Calculated properties

compound  symmetry  system  experimental value  theory  calculated band-gap energy [eV]
AsGe$_{5}$P$_{5}$Si  Cm, No. 8  -  -  HSE06@PBE  0.73
CsCl-type LiMg  -  -  -  AM05  0.00
CHfNZr  I$\bar{4}$m2, No. 119  -  -  TPSS  0.00
S$_{3}$SeSn$_{2}$  Pm, No. 6  -  -  DFT (LDA)  0.80
AlGaN$_{2}$  Pmn2$_{1}$, No. 31  -  -  PBE+D3  3.03
SnPbSi4C2Ge4  Cm  -  -  DFT-PBEsol  0.00
HgIn$_{2}$  I4/mmm, No. 139  (100) facet, film thickness 5.1 Å  -  DFT-PBE  0.00
Bi$_{2}$O$_{2}$Se  I4/mmm, No. 139  (100) facet, film thickness 7.7 Å  -  PBE0  2.83
LaOSbZn  P4/nmm, No. 129  (100) facet, film thickness 8.4 Å  -  DFT-r2SCAN  0.76
O$_{2}$Si  I$\bar{4}$, No. 82  -  O2Si (phase not stated): band gap 8.6 eV  DFT-PBE  5.64
Ba$_{3}$Bi$_{2}$Sr  Immm, No. 71  (100) facet, film thickness 5.3 Å  -  DFT-PBEsol  0.15
HfTiS2Se2  Cm  sheet, 1 layer  -  LDA (VWN)  0.00
BInSc$_{3}$  R$\bar{3}$m, No. 166  -  -  PW91  0.00
Sn2Ge2H  -  sheet  -  DFT-PBE  0.00
orthorhombic perovskite F$_{3}$MgNa  -  (001) facet, film thickness 5.4 Å  -  r2SCAN+rVV10  6.50
In4Se3S  Cm  sheet, 2 layers  -  PBE+D3(BJ)  1.15
SnPbZrTiO6  Pmm2  -  -  DFT (LDA)  1.47
Br$_{4}$CdPb  P2/m, No. 10  atomically thin sheet, 1 layer thick  -  HSE06@PBE  3.81
CdMg$_{3}$  -  (111)-oriented slab, around 8 angstroms thick, outermost cadmium swapped out for mercury  -  DFT-PBEsol  0.00
alpha-GeSe  Pnma, No. 62  -  band gap 1.13 eV (single crystal, room-temperature absorption)  HSE06@PBE  1.15
MoS$_{4}$W  Pm, No. 6  atomically thin sheet, 1 layer thick  MoS4W (alloy, P63/mmc): band gap 2.2 eV (1 layer, 300 K, scanning tunnelling spectroscopy)  HSE06@PBE  2.37
hcp Ti  -  (10$\bar{1}$0) facet, film thickness 20.1 Å  bulk Ti (P63/mmc): band gap 0 eV (a metal, no gap)  DFT-PBEsol  0.00
SSb$_{2}$Te$_{2}$  R3m, No. 160  atomically thin sheet, layer count 2  -  HSE06@PBE  0.63
P$_{2}$SiZn  P3m1, No. 156  (11$\bar{2}$0) facet, film thickness 9.5 Å  bulk P2SiZn (chalcopyrite, I-42d): band gap 2.07 eV (pseudodirect)  DFT-PBE  0.16
Mg2CdZn3O6  R3  -  -  DFT-HSE06  2.92
wurtzite GaN  -  -  band gap 3.45 eV (298 K, direct)  SCAN  2.00
Ga$_{2}$N$_{5}$Sc$_{3}$  C2/m, No. 12  (100) facet, film thickness 9.0 Å  -  DFT-PBEsol  0.88
Ge$_{2}$SSe  P2$_{1}$/m, No. 11  atomically thin sheet, 1 layer thick  bulk Ge2SSe (alloy, Pnma): band gap 1.28 eV (optical absorption)  HSE06@PBE  1.81
Ga  Cmce, No. 64  (001) facet, film thickness 6.7 Å  bulk Ga (Cmce): band gap 0 eV (a metal, no gap)  DFT-PBEsol  0.00
Pb$_{2}$STe  P3m1, No. 156  (11$\bar{2}$0) facet, film thickness 4.3 Å  -  HSE06@PBE  1.63
AsIn$_{2}$P  I$\bar{4}$2d, No. 122  (110) facet, film thickness 4.2 Å  -  HSE06@PBE  2.23
HfN$_{4}$Sn$_{2}$  P2$_{1}$/m, No. 11  -  -  HSEsol  2.00